Relaxed structures from a DFT study of interstitial Ta in HfSiO4 (I41/amd)

They can include metastable forms and reference structures, such as a clean host or a free molecule. Learned potentials proposed many of the starting structures, and made any amorphous part.

A periodic cell (Hf42O168Si42Ta, atomic moments summing to 0.7 μB), relaxed in r2SCAN:
253
Lattice="-13.1625 0 5.9708 -6.5812 -13.1625 0 3.2906 3.2906 14.927" pbc="T T T"
O -4.494 -8.207 0.326
Si -3.291 -4.911 0.737
O -6.581 -10.275 1.141
O -6.571 -12.715 1.172
O -9.881 -12.742 1.821
O -3.292 -6.126 1.815
O -3.285 -3.698 1.82
Si -6.578 -11.481 2.226
Si -6.577 -4.913 2.24
Hf -3.298 -1.636 2.239
O -7.777 -8.179 2.643
O -5.348 -8.187 2.647
O -5.366 -1.644 2.652
O -1.226 -1.632 2.674
O -11.946 -11.518 3.318
O -7.802 -11.472 3.302
O -5.37 -11.411 3.311
O -7.796 -4.919 3.316
O -5.362 -4.901 3.32
Hf -9.879 -11.513 3.723
Si -6.566 -8.15 3.719
Hf -9.871 -4.931 3.736
Hf -3.288 -4.904 3.735
Si -6.582 -1.635 3.73
O -9.866 -7 4.149
O -3.295 -6.953 4.144
O -3.308 -0.413 4.146
O -9.846 -9.439 4.157
O -9.875 -2.85 4.159
O -3.297 -2.84 4.152
O -13.163 -9.436 4.824
O -6.607 -9.351 4.809
O -13.157 -6.992 4.802
O -6.562 -6.952 4.81
O -6.591 -2.843 4.819
O -6.583 -0.419 4.807
O 0.025 -0.381 4.764
Hf -13.16 -11.511 5.216
Hf -6.63 -11.377 5.16
Si -9.862 -8.214 5.226
Hf -13.163 -4.918 5.217
Hf -6.583 -4.902 5.233
Si -9.878 -1.633 5.243
Si -3.316 -1.624 5.229
O -17.668 -11.503 5.625
O -15.229 -11.506 5.615
O -11.086 -11.507 5.633
O -8.657 -11.522 5.632
O -11.092 -4.933 5.628
O -8.657 -4.929 5.633
O -2.082 -4.95 5.622
O -4.515 -4.895 5.651
O -15.225 -8.203 6.288
O -11.081 -8.226 6.3
O -8.645 -8.205 6.305
O -4.497 -8.199 6.302
O -11.097 -1.623 6.319
O -8.661 -1.628 6.318
O -4.527 -1.637 6.312
O -2.1 -1.607 6.306
Si -16.445 -11.506 6.687
Si -9.872 -11.516 6.71
Hf -13.152 -8.217 6.709
Hf -6.573 -8.191 6.723
Si -9.876 -4.921 6.713
Si -3.284 -4.911 6.712
Hf -13.164 -1.632 6.725
Hf -6.603 -1.635 6.724
O -13.14 -10.297 7.125
O -6.612 -10.294 7.121
O -13.166 -6.145 7.113
O -6.579 -6.136 7.137
O -13.183 -3.709 7.123
O -6.566 0.434 7.114
O 0.159 0.404 7.094
O -6.604 -3.703 7.151
O -16.431 -10.267 7.749
O -9.855 -10.304 7.79
O -9.875 -6.151 7.782
O -3.289 -6.124 7.798
O -9.88 -3.7 7.773
O -3.275 -3.7 7.8
O -3.29 0.43 7.788
O -9.858 0.455 7.776
Si -13.129 -11.517 8.194
Hf -16.439 -8.173 8.187
Hf -9.853 -8.232 8.201
Hf -3.275 -8.162 8.234
Si -13.177 -4.932 8.194
Si -6.587 -4.926 8.226
Hf -3.315 -1.637 8.222
Si 0.043 1.643 8.184
Hf -9.892 -1.635 8.257
O -14.364 -8.229 8.594
O -11.932 -8.232 8.619
O -7.774 -8.233 8.607
O -5.349 -8.223 8.626
O -11.964 -1.673 8.624
O -1.223 -1.66 8.641
O -5.392 -1.639 8.634
O -7.831 -1.61 8.651
O -14.35 -11.518 9.261
O -11.92 -11.536 9.28
O -7.802 -4.954 9.304
O -14.387 -4.947 9.277
O -11.959 -4.939 9.263
O -5.366 -4.928 9.295
O -1.182 1.585 9.25
O 1.26 1.671 9.262
Hf -16.4 -11.394 9.601
Si -13.158 -8.257 9.684
Si -6.572 -8.228 9.702
Hf -9.888 -5.006 9.706
Hf -3.304 -4.916 9.718
Si -13.166 -1.675 9.713
Si 0.023 -1.667 9.692
Si -6.61 -1.65 9.72
Hf -3.267 1.638 9.688
O -9.871 -2.901 10.048
O -9.847 -9.479 10.115
O -16.413 -9.345 10.058
O -9.803 -7.079 10.059
O -3.295 -6.996 10.119
O -3.303 -2.852 10.118
O -3.301 -0.428 10.111
O -10.092 -0.201 10.136
O -13.141 -9.472 10.761
O -6.578 -9.454 10.771
O -13.21 -7.054 10.769
O -6.585 -7.016 10.786
O -13.203 -2.895 10.79
O -6.58 -2.872 10.791
O -6.614 -0.436 10.8
O 0.047 -0.431 10.75
Si -9.861 -8.251 11.184
Si -16.446 -8.17 11.187
Si -3.295 -8.2 11.214
Hf -13.134 -5.02 11.178
Hf -6.629 -4.936 11.221
Si -3.303 -1.637 11.201
Hf -6.54 1.629 11.186
Hf 0.009 1.638 11.187
O -11.093 -5.299 11.517
Si -10.115 -2.201 11.498
O -15.178 -11.353 11.563
O -17.626 -11.089 11.614
O -8.708 -4.883 11.618
O -4.518 -4.924 11.613
O -2.078 -4.918 11.608
O -4.486 1.639 11.601
O -2.055 1.639 11.592
O 2.084 1.652 11.612
Ta -11.22 -0.123 11.792
O -11.09 -8.261 12.246
O -15.238 -8.226 12.276
O -8.656 -8.222 12.276
O -4.511 -8.199 12.288
O -8.672 -1.875 12.31
O -4.516 -1.643 12.279
O -2.073 -1.625 12.263
O -10.784 -3.264 12.561
Si -16.351 -11.267 12.651
Hf -13.153 -8.268 12.677
Hf -6.585 -8.224 12.693
Si -3.296 -4.917 12.685
Si -9.958 -4.814 12.722
Hf -13.238 -1.852 12.728
Hf -6.619 -1.674 12.698
Hf 0.001 -1.64 12.682
Si -3.27 1.655 12.68
O -13.154 -10.323 13.109
O -6.577 -10.299 13.094
O -13.167 -6.242 13.125
O -6.589 -6.16 13.1
O -13.275 -3.856 13.095
O -6.576 -3.737 13.146
O -6.598 0.414 13.089
O 0.005 0.438 13.086
O -10.009 0.448 13.433
O -9.859 -10.293 13.757
O -9.982 -6.134 13.762
O -3.28 -6.135 13.762
O -3.276 -3.7 13.765
O -3.282 0.438 13.758
O -16.341 -10.242 13.866
O -9.337 -3.901 14.074
Hf -9.879 -8.189 14.159
Hf -3.292 -8.199 14.181
Si -13.173 -5.032 14.205
Si -6.566 -4.969 14.21
Hf -9.816 -1.893 14.213
Hf -3.294 -1.633 14.177
Si -6.585 1.617 14.181
Si 0.004 1.65 14.176
O -11.942 -8.267 14.591
O -14.379 -8.235 14.608
O -7.798 -8.216 14.598
O -5.366 -8.223 14.598
O -11.937 -1.759 14.557
O -7.784 -1.592 14.616
O -5.355 -1.642 14.603
O -1.215 -1.623 14.584
O -7.82 1.594 15.245
O -14.38 -4.993 15.29
O -11.934 -4.928 15.255
O -5.316 -4.931 15.252
O -5.375 1.629 15.265
O -1.214 1.644 15.253
O 1.218 1.655 15.259
O -7.691 -5.123 15.377
Si -13.154 -8.244 15.673
Si -6.581 -8.227 15.677
Hf -9.805 -4.999 15.722
Hf -3.275 -4.908 15.662
Si -6.563 -1.639 15.687
Hf -9.861 1.678 15.729
Hf -3.288 1.652 15.659
O -9.887 -0.42 16.018
O -9.869 -9.467 16.088
O -16.46 -9.43 16.132
O -9.864 -7.05 16.082
O -3.274 -2.839 16.087
O -3.291 -0.412 16.081
O -9.895 -2.872 16.162
O -13.172 -9.46 16.753
O -13.14 -7.025 16.751
O -6.541 -7.039 16.789
O -13.159 -2.864 16.762
O -6.59 -2.867 16.751
O -6.56 -0.428 16.772
Si -9.87 -8.257 17.165
Hf -6.552 -4.953 17.179
Hf -13.155 -4.939 17.166
Si -9.88 -1.595 17.16
Hf -6.568 1.637 17.183
O -11.091 -4.955 17.6
O -8.639 -4.957 17.613
O -4.51 1.649 17.582
O -8.658 1.652 17.584
O -11.087 -8.237 18.24
O -11.088 -1.585 18.25
O -8.657 -1.586 18.236
O -15.235 -8.2 18.251
Hf -13.161 -8.223 18.649
Si -9.872 -4.931 18.669
Si -9.868 1.665 18.675
O -13.163 -6.147 19.068
O -13.158 -3.708 19.066
O -6.586 2.867 19.079
O -9.873 2.887 19.741
O -9.867 0.454 19.752
Si -13.154 -4.925 20.141
O -11.948 -1.631 20.556

A periodic cell (Hf16O64Si16Ta, charge +3), relaxed in r2SCAN:
97
Lattice="6.5812 -6.5812 5.9708 6.5812 6.5812 5.9708 -6.5812 -6.5812 5.9708" pbc="T T T"
Ta 1.757 0.095 1.937
O -1.289 -1.739 2.648
O 1.123 -1.666 2.687
Si -0.136 -1.669 3.772
Hf 3.429 1.764 3.788
O 3.126 -0.411 3.953
O 3.349 -2.855 4.139
O -0.03 -2.862 4.833
O -0.061 -0.384 4.759
Hf 0.036 -4.933 5.2
Si 3.237 -1.588 5.162
O -2.092 -4.784 5.484
O 4.498 -4.956 5.626
O 2.077 -4.913 5.633
O 2.088 1.644 5.56
O 4.52 1.651 5.627
O -4.615 -5.191 6.185
O 4.477 -1.514 6.217
O 2.038 -1.608 6.254
Si 3.283 -4.91 6.721
Si -3.089 -4.808 6.706
Hf -0.021 -1.631 6.736
Hf 6.557 -1.596 6.694
Si 3.271 1.655 6.678
Hf 6.441 4.836 6.653
O -0.014 -6.13 7.104
O -0.017 -3.703 7.13
O 6.417 -3.68 7.069
O 6.618 0.436 7.107
O 6.62 2.85 7.097
O 6.364 -6.174 7.286
O -2.842 -6.113 7.688
O 3.313 -6.118 7.808
O -3.157 -3.677 7.839
O 3.301 -3.677 7.775
O 3.27 0.45 7.767
O 3.272 2.877 7.75
Hf -3.053 -8.44 8.192
Hf 3.259 -8.191 8.204
Si 0.023 -4.923 8.194
Si 6.357 -4.776 8.214
Hf 3.268 -1.626 8.183
Si 6.628 1.64 8.185
O -1.113 -8.236 8.617
O 1.257 -8.19 8.612
O 7.772 -1.665 8.601
O -1.224 -1.6 8.637
O 1.211 -1.605 8.617
O 5.333 -1.642 8.612
O 7.767 -4.928 9.113
O 5.392 1.653 9.222
O -1.158 -4.906 9.326
O 1.232 -4.93 9.272
O 7.814 1.661 9.291
O 5.303 -4.789 9.387
Hf 3.371 1.67 9.569
Si 0.08 -8.221 9.711
Hf 3.249 -4.915 9.728
Si 0.001 -1.607 9.702
Si 6.561 -1.645 9.688
Hf 9.871 1.627 9.71
O 3.21 -9.465 10.122
O 3.298 -7.006 10.115
O 3.196 -2.825 10.133
O 9.84 -2.827 10.126
O 3.299 -0.364 10.146
O 9.846 -0.406 10.107
O 0.05 -9.443 10.773
O 0.032 -7 10.771
O 6.629 -2.869 10.771
O -0.002 -2.845 10.772
O 0.001 -0.421 10.837
O 6.556 -0.422 10.764
Hf -0.066 -11.484 11.175
Si 3.271 -8.23 11.189
Hf 0.041 -4.946 11.179
Si 3.3 -1.605 11.193
Si 9.827 -1.603 11.185
Hf 6.547 -4.909 11.276
O 2.082 -4.955 11.598
O 4.514 -4.944 11.65
O 4.547 -1.749 12.236
O 2.063 -8.247 12.281
O 4.498 -8.223 12.263
O 8.637 -1.592 12.271
O 11.042 -1.639 12.253
O 2.11 -1.522 12.37
Si 3.284 -4.999 12.684
Hf 6.617 -1.627 12.667
O 6.624 -6.129 13.118
O 6.644 -3.713 13.13
O 3.278 -6.186 13.772
O 3.261 -3.807 13.778
Hf 3.275 -8.193 14.176
Si 6.637 -4.927 14.22
O 5.388 -4.922 15.269
O 7.825 -4.938 15.36

A periodic cell (Hf16O64Si16Ta, charge +5), relaxed in HSE06 with forces of up to 0.25 eV/Å left:
97
Lattice="6.5812 -6.5812 5.9708 6.5812 6.5812 5.9708 -6.5812 -6.5812 5.9708" pbc="T T T"
O -1.186 -1.779 2.645
O 1.237 -1.846 2.589
Si 0.121 -1.833 3.709
Hf 3.357 1.6 3.735
O 3.269 -2.897 4.145
O 3.256 -0.47 4.12
O -0.147 -0.291 4.302
O 0.049 -2.833 4.912
Hf 0.005 -4.954 5.239
Si 3.258 -1.674 5.203
O -4.51 -5.007 5.636
O -2.074 -4.918 5.645
O 4.546 -4.894 5.629
O 4.521 1.566 5.645
O 2.09 -5.013 5.674
O 2.093 1.582 5.662
O 4.474 -1.686 6.282
O 2.03 -1.604 6.27
Hf 6.541 -1.633 6.552
Hf 6.65 4.736 6.598
Si -3.297 -4.958 6.717
Si 3.326 -4.852 6.67
Si 3.313 1.558 6.714
Hf 0.012 -1.74 6.824
O 6.68 -3.72 6.977
O -0.011 -6.18 7.111
O 6.551 2.75 7.097
O 6.452 -6.322 7.198
O 0.02 -3.765 7.171
O 6.631 0.331 7.188
O -3.283 -6.158 7.806
O 3.611 -6.11 7.796
O -3.336 -3.723 7.772
O 3.202 -3.728 7.819
O 3.327 0.39 7.81
O 3.292 2.777 7.79
Hf 3.153 -8.446 8.137
Hf -3.266 -8.249 8.2
Si -0.017 -4.998 8.207
Hf 3.265 -1.62 8.187
Si 6.596 1.579 8.229
Si 6.996 -3.802 8.518
O -1.212 -8.254 8.584
O 1.206 -8.183 8.606
Ta 5.368 -6.345 8.619
O -1.205 -1.688 8.633
O 1.208 -1.662 8.633
O 5.328 -1.692 8.617
O 7.635 -2.196 8.693
O 5.512 -4.522 9.181
O 1.202 -5.053 9.285
O -1.197 -4.968 9.298
O 7.868 -4.814 9.35
O 5.386 1.658 9.304
O 7.805 1.654 9.3
Si -0.023 -8.257 9.659
Si 0.007 -1.679 9.711
Hf 3.311 1.622 9.737
Hf 9.885 1.622 9.679
Hf 3.098 -4.75 9.815
Si 6.443 -1.627 9.763
O 3.565 -6.963 10.015
O 3.248 -9.4 10.094
O 9.924 -2.9 10.114
O 3.256 -2.8 10.134
O 9.812 -0.487 10.076
O 3.32 -0.415 10.103
O 0.005 -9.472 10.704
O -0.036 -7.048 10.744
O 0.044 -2.937 10.741
O 6.63 -0.411 10.745
O 6.489 -2.852 10.834
O -0.002 -0.498 10.806
Hf 0.03 -11.55 11.131
Si 3.349 -8.178 11.17
Hf -0.034 -5.008 11.206
Si 9.879 -1.682 11.176
Si 3.302 -1.581 11.206
Hf 6.647 -4.876 11.318
O 2.072 -4.94 11.633
O 4.506 -4.935 11.554
O 2.109 -8.133 12.235
O 4.559 -8.22 12.253
O 8.65 -1.696 12.261
O 11.074 -1.686 12.29
O 2.091 -1.632 12.265
O 4.519 -1.617 12.257
Si 3.331 -4.962 12.694
Hf 6.553 -1.643 12.702
O 6.581 -6.189 13.028
O 6.623 -3.757 13.132
O 3.303 -6.183 13.755
O 3.348 -3.748 13.755
Hf 3.363 -8.255 14.17
Si 6.599 -5.01 14.176
O 5.389 -5.031 15.243
O 7.813 -5.008 15.244

A periodic cell (Hf16O64Si16Ta, charge +4, net moment 1 μB), relaxed in HSE06 with forces of up to 0.23 eV/Å left:
97
Lattice="6.5812 -6.5812 5.9708 6.5812 6.5812 5.9708 -6.5812 -6.5812 5.9708" pbc="T T T"
Ta 1.78 0.072 1.895
O -1.275 -1.755 2.641
O 1.119 -1.619 2.658
Si -0.133 -1.666 3.772
Hf 3.467 1.774 3.822
O 3.107 -0.431 3.946
O 3.342 -2.864 4.154
O -0.013 -2.866 4.818
O -0.057 -0.396 4.764
Hf 0.035 -4.945 5.203
Si 3.228 -1.59 5.173
O -2.099 -4.803 5.496
O 4.496 -4.98 5.638
O 2.082 -4.927 5.648
O 2.098 1.637 5.559
O 4.526 1.653 5.645
O -4.611 -5.191 6.194
O 4.469 -1.516 6.214
O 2.037 -1.617 6.261
Hf 6.383 4.767 6.63
Si 3.287 -4.921 6.732
Si -3.099 -4.78 6.706
Hf -0.027 -1.649 6.74
Hf 6.551 -1.614 6.706
Si 3.269 1.649 6.686
O -0.026 -6.145 7.111
O -0.02 -3.726 7.13
O 6.406 -3.711 7.073
O 6.62 0.42 7.114
O 6.643 2.824 7.108
O 6.435 -6.2 7.282
O -2.905 -6.084 7.729
O 3.329 -6.125 7.816
O -3.139 -3.676 7.849
O 3.315 -3.696 7.79
O 3.265 0.445 7.765
O 3.268 2.868 7.751
Hf -3.012 -8.511 8.234
Hf 3.25 -8.2 8.222
Si 0.032 -4.939 8.193
Si 6.367 -4.795 8.215
Hf 3.262 -1.634 8.187
Si 6.629 1.613 8.196
O -1.115 -8.254 8.641
O 1.245 -8.205 8.614
O 5.331 -1.663 8.616
O 7.761 -1.691 8.608
O -1.229 -1.616 8.638
O 1.202 -1.624 8.627
O 7.82 -5.002 9.047
O 5.396 1.641 9.227
O -1.147 -4.941 9.325
O 1.236 -4.945 9.272
O 7.813 1.64 9.297
O 5.342 -4.824 9.398
Hf 3.369 1.663 9.565
Si 0.092 -8.241 9.726
Hf 3.258 -4.921 9.73
Si 6.553 -1.665 9.692
Si -0.01 -1.624 9.699
Hf 9.864 1.595 9.731
O 3.204 -9.471 10.131
O 3.295 -7.021 10.119
O 9.828 -2.834 10.137
O 3.296 -0.372 10.147
O 9.832 -0.425 10.114
O 3.186 -2.827 10.161
O 0.051 -9.457 10.782
O 0.035 -7.023 10.775
O -0.019 -2.869 10.766
O 6.622 -2.886 10.773
O -0.021 -0.451 10.838
O 6.544 -0.447 10.768
Hf -0.07 -11.5 11.161
Si 3.268 -8.238 11.194
Hf 0.056 -4.979 11.182
Si 3.287 -1.596 11.198
Si 9.802 -1.613 11.19
Hf 6.544 -4.928 11.308
O 2.088 -4.973 11.604
O 4.509 -4.95 11.655
O 2.064 -8.26 12.286
O 4.493 -8.232 12.26
O 4.511 -1.746 12.265
O 11.016 -1.65 12.255
O 8.628 -1.597 12.278
O 2.086 -1.455 12.372
Si 3.284 -5.02 12.684
Hf 6.616 -1.636 12.661
O 6.623 -6.137 13.13
O 6.631 -3.724 13.145
O 3.281 -6.187 13.78
O 3.246 -3.82 13.773
Hf 3.268 -8.196 14.175
Si 6.631 -4.939 14.228
O 5.38 -4.924 15.268
O 7.815 -4.954 15.362

A periodic cell (Hf16O64Si16Ta, charge +3), relaxed in HSE06 with forces of up to 0.37 eV/Å left:
97
Lattice="6.5812 -6.5812 5.9708 6.5812 6.5812 5.9708 -6.5812 -6.5812 5.9708" pbc="T T T"
O 1.175 -1.516 2.553
O -1.25 -1.749 2.695
Si -0.008 -1.602 3.733
Hf 3.357 1.683 3.753
O 3.287 -0.424 4.094
O 3.289 -2.84 4.158
O 0.1 -2.817 4.789
O -0.003 -0.368 4.779
Hf 0.041 -4.914 5.199
Si 3.29 -1.607 5.226
O -2.018 -4.786 5.539
O 2.051 1.644 5.543
O 4.444 -4.908 5.604
O 4.479 1.66 5.632
O 2.062 -4.93 5.657
O -4.472 -4.929 5.819
O 2.086 -1.603 6.307
O 4.511 -1.6 6.287
Si 3.267 -4.923 6.732
Si -3.066 -4.777 6.711
Hf 0.023 -1.627 6.746
Hf 6.6 -1.613 6.723
Si 3.236 1.656 6.678
Hf 6.336 4.717 6.732
Ta -5.043 -6.48 7.023
O -0.026 -6.111 7.12
O 6.45 -3.687 7.089
O 6.593 0.401 7.127
O 6.613 2.772 7.125
O 6.134 -6.116 7.235
O -0.014 -3.684 7.153
O -3.072 -6.169 7.637
O 3.304 -6.124 7.821
O 3.309 -3.71 7.796
O 3.246 0.458 7.776
O 3.227 2.865 7.765
O -3.125 -3.687 7.855
Hf 3.255 -8.206 8.232
Si 0.007 -4.91 8.207
Si 6.379 -4.816 8.216
Hf 3.313 -1.634 8.191
Si 6.588 1.582 8.214
Hf -3.148 -8.329 8.275
O -1.166 -8.218 8.646
O 1.228 -8.172 8.628
O 7.806 -1.669 8.62
O 5.38 -1.645 8.637
O 7.901 -5.195 8.734
O 1.248 -1.605 8.677
O -1.179 -1.51 8.715
O 5.365 1.637 9.248
O -1.204 -4.958 9.298
O 1.208 -4.914 9.292
O 7.786 1.624 9.297
O 5.391 -4.787 9.44
Hf 3.326 1.673 9.62
Si 0.044 -8.186 9.713
Hf 3.255 -4.932 9.726
Si 6.602 -1.651 9.708
Hf 9.83 1.636 9.719
Si 0.055 -1.588 9.767
O 3.242 -9.445 10.129
O 3.317 -7.008 10.137
O 3.318 -2.856 10.098
O 9.819 -2.855 10.125
O 9.839 -0.424 10.129
O 3.352 -0.39 10.168
O 0.033 -9.404 10.77
O 0.026 -6.993 10.789
O -0.057 -2.85 10.786
O 6.665 -2.88 10.774
O 6.574 -0.432 10.779
O 0.17 -0.416 10.975
Hf -0.143 -11.398 11.138
Si 3.311 -8.226 11.209
Hf 0.001 -4.953 11.188
Si 3.422 -1.667 11.157
Si 9.791 -1.639 11.187
Hf 6.498 -4.91 11.333
O 2.063 -4.921 11.609
O 4.472 -4.928 11.677
O 2.167 -1.658 12.24
O 2.107 -8.248 12.295
O 4.535 -8.224 12.283
O 4.571 -1.74 12.277
O 10.981 -1.654 12.277
O 8.62 -1.608 12.285
Si 3.243 -4.941 12.713
Hf 6.613 -1.609 12.692
O 6.603 -6.125 13.135
O 6.599 -3.709 13.153
O 3.253 -6.14 13.789
O 3.247 -3.734 13.797
Hf 3.316 -8.177 14.202
Si 6.598 -4.925 14.221
O 5.354 -4.933 15.268
O 7.778 -4.939 15.335

A periodic cell (Hf16O64Si16Ta, charge +2, net moment 1 μB), relaxed in HSE06 with forces of up to 0.36 eV/Å left:
97
Lattice="6.5812 -6.5812 5.9708 6.5812 6.5812 5.9708 -6.5812 -6.5812 5.9708" pbc="T T T"
Ta 1.639 0.125 1.493
O -1.238 -1.745 2.657
O 1.214 -1.614 2.666
Si -0.039 -1.66 3.738
Hf 3.385 1.665 3.751
O 3.309 -0.436 4.119
O 3.319 -2.875 4.174
O 0.038 -2.864 4.803
O -0.039 -0.414 4.778
Hf 0.038 -4.95 5.187
Si 3.289 -1.637 5.226
O -2.043 -4.807 5.5
O 2.062 -4.953 5.641
O 4.453 -4.933 5.605
O 2.062 1.618 5.554
O 4.49 1.646 5.627
O -4.514 -5.099 5.949
O 2.069 -1.636 6.29
O 4.499 -1.624 6.3
Hf 6.417 4.821 6.64
Si 3.266 -4.944 6.721
Si -3.049 -4.844 6.711
Hf -0.005 -1.66 6.72
Hf 6.575 -1.63 6.714
Si 3.249 1.632 6.673
O -0.017 -6.149 7.114
O -0.017 -3.73 7.128
O 6.447 -3.71 7.094
O 6.593 0.411 7.113
O 6.612 2.816 7.099
O 6.134 -6.145 7.213
O -2.857 -6.147 7.705
O 3.292 -6.149 7.804
O -3.172 -3.711 7.824
O 3.292 -3.73 7.789
O 3.257 0.428 7.763
O 3.238 2.839 7.757
Hf 3.27 -8.229 8.201
Si 0.01 -4.944 8.196
Si 6.323 -4.842 8.207
Hf 3.281 -1.66 8.198
Si 6.598 1.617 8.183
Hf -3.14 -8.343 8.277
O -1.136 -8.27 8.632
O 1.245 -8.214 8.623
O 5.351 -1.671 8.635
O 7.776 -1.679 8.61
O -1.224 -1.624 8.618
O 1.206 -1.635 8.627
O 7.786 -5.095 8.974
O 5.37 1.632 9.221
O 1.213 -4.953 9.277
O -1.177 -4.933 9.313
O 7.788 1.626 9.281
O 5.316 -4.806 9.417
Hf 3.335 1.639 9.599
Si 0.059 -8.24 9.713
Hf 3.238 -4.95 9.73
Si 6.573 -1.673 9.701
Si -0.013 -1.637 9.691
Hf 9.849 1.622 9.706
O 3.225 -9.48 10.119
O 3.304 -7.035 10.117
O 3.235 -2.863 10.116
O 9.814 -2.875 10.108
O 3.314 -0.413 10.14
O 9.84 -0.446 10.11
O -0.041 -2.874 10.744
O 0.044 -9.456 10.78
O 0.017 -7.027 10.778
O 6.633 -2.898 10.769
O 6.553 -0.454 10.771
O -0.032 -0.436 10.799
Hf -0.11 -11.498 11.167
Si 3.284 -8.254 11.187
Hf 0.009 -4.958 11.182
Si 3.315 -1.659 11.181
Si 9.798 -1.659 11.175
Hf 6.523 -4.941 11.287
O 2.069 -4.956 11.607
O 4.487 -4.95 11.668
O 2.081 -8.261 12.278
O 4.506 -8.252 12.254
O 4.515 -1.747 12.26
O 10.994 -1.689 12.256
O 2.063 -1.612 12.255
O 8.613 -1.633 12.265
Si 3.26 -4.965 12.706
Hf 6.588 -1.648 12.686
O 6.601 -6.153 13.125
O 6.62 -3.742 13.131
O 3.264 -6.171 13.775
O 3.245 -3.767 13.79
Hf 3.281 -8.212 14.176
Si 6.609 -4.949 14.215
O 7.796 -4.963 15.334
O 5.367 -4.935 15.262

A periodic cell (Hf16O64Si16Ta, charge +1), relaxed in HSE06 with forces of up to 0.24 eV/Å left:
97
Lattice="6.5812 -6.5812 5.9708 6.5812 6.5812 5.9708 -6.5812 -6.5812 5.9708" pbc="T T T"
Ta 1.643 0.196 1.498
O 1.187 -1.578 2.647
O -1.259 -1.76 2.667
Si -0.049 -1.65 3.728
Hf 3.32 1.608 3.679
O 3.356 -0.453 4.145
O 3.304 -2.878 4.174
O 0.056 -2.856 4.793
O -0.056 -0.412 4.779
Hf 0.055 -4.948 5.174
Si 3.299 -1.655 5.238
O -2.002 -4.771 5.477
O 2.075 -4.952 5.637
O 4.464 -4.924 5.611
O 2.055 1.596 5.555
O 4.486 1.631 5.618
O -4.458 -5.041 5.883
O 4.503 -1.651 6.318
O 2.073 -1.635 6.294
Hf 6.457 4.884 6.649
Si -3.015 -4.853 6.682
Si 3.276 -4.947 6.723
Hf -0.006 -1.658 6.709
Hf 6.578 -1.639 6.713
Si 3.25 1.62 6.663
O 0.006 -6.152 7.112
O -0.009 -3.729 7.125
O 6.445 -3.715 7.113
O 6.592 0.411 7.111
O 6.621 2.833 7.093
O 6.056 -6.153 7.28
O -2.772 -6.161 7.625
O 3.269 -6.153 7.804
O -3.171 -3.72 7.804
O 3.283 -3.73 7.794
O 3.262 0.421 7.763
O 3.232 2.83 7.751
Hf 3.27 -8.235 8.192
Si -0.004 -4.946 8.194
Si 6.287 -4.848 8.232
Hf 3.282 -1.659 8.21
Si 6.604 1.63 8.171
Hf -3.178 -8.28 8.272
O -1.142 -8.279 8.634
O 1.242 -8.227 8.628
O 5.351 -1.675 8.644
O 7.775 -1.677 8.609
O -1.226 -1.648 8.604
O 1.203 -1.632 8.624
O 7.723 -5.032 9.044
O 5.374 1.636 9.205
O 1.198 -4.952 9.28
O -1.191 -4.924 9.306
O 7.795 1.624 9.275
O 5.272 -4.777 9.437
Hf 3.33 1.644 9.609
Si 0.052 -8.26 9.719
Hf 3.217 -4.949 9.745
Si -0.021 -1.651 9.683
Si 6.577 -1.671 9.705
Hf 9.871 1.624 9.707
O 3.223 -9.472 10.109
O 3.293 -7.03 10.121
O 3.216 -2.855 10.125
O 9.808 -2.893 10.094
O 9.846 -0.459 10.109
O 3.334 -0.411 10.14
O -0.025 -2.874 10.746
O 0.047 -9.473 10.792
O 0.013 -7.039 10.78
O 6.636 -2.891 10.777
O -0.071 -0.449 10.779
O 6.563 -0.448 10.768
Hf -0.051 -11.546 11.233
Si 3.281 -8.253 11.183
Hf -0.017 -4.956 11.18
Si 9.807 -1.682 11.168
Si 3.325 -1.65 11.191
Hf 6.526 -4.937 11.278
O 2.06 -4.957 11.614
O 4.482 -4.945 11.683
O 4.506 -8.256 12.245
O 4.537 -1.769 12.248
O 2.082 -8.262 12.279
O 11.002 -1.7 12.253
O 2.092 -1.572 12.275
O 8.617 -1.647 12.26
Si 3.252 -4.953 12.718
Hf 6.587 -1.653 12.696
O 6.594 -6.159 13.126
O 6.625 -3.751 13.136
O 3.265 -6.172 13.777
O 3.234 -3.751 13.797
Hf 3.28 -8.224 14.175
Si 6.607 -4.959 14.224
O 7.802 -4.982 15.332
O 5.373 -4.949 15.272
